DFT results

ordered NiGe0.375Si0.625 [Pm], -0.75% (001) biaxial strain | PET-OMat-S (machine-learned potential) | volume: 12.6 Å³/atom
Mn3SnAs [R-3m] | MACE-MPA-0 (machine-learned potential) (remark: not the ground state; doubtful: it relaxed to a cell whose proportions differ from the given one's by over 8%) | volume: 19.2 Å³/atom
germanium(IV) selenide [P3_221] | PBE+D3(BJ) | volume: 26.1 Å³/atom
HfTaWC3 [C2/c] | PET-MAD-S 1.6 (machine-learned potential) | volume: 11.2 Å³/atom
CdMnTe2 [Cm], under uniaxial strain of -1.5% in the [100] direction | DFT-PBEsol | volume: 31.3 Å³/atom
2H-stannic sulfide [P-3m1], -0.8% (0001) biaxial strain | PET-OMAD-S+D3(BJ) (machine-learned potential) | volume: 20.9 Å³/atom
zinc-blende aluminum monophosphide, under uniaxial strain of -1.5% in the [110] direction | r2SCAN+D3(BJ) | volume: 20.2 Å³/atom
aluminium antimonide [Cmcm], under uniaxial strain of -3% in the [010] direction | DFT-PBE | volume: 24.2 Å³/atom; vs experimental value: unstrained AlSb (F-43m): volume = 28.86 Å³/atom (diffraction)